Computed values

RbLiZnSe2 (I-4m2) was studied in vdW-DF-C09, where its average volume per atom equals 24 Å^3/atom.

Within r²SCAN, CaPtAl (Pnma) is found to have an average volume per atom of 20 Å^3/atom. In the lab, CaPtAl (Pnma) shows a volume of 19.82 Å³/atom (293 K, diffraction).

CuAg3Bi2O6 (Pc) was studied in HSE, where its average volume per atom equals 15 Å^3/atom.

Y2CoPdC (C2/m) was studied in r²SCAN, where its average volume per atom equals 18 Å^3/atom.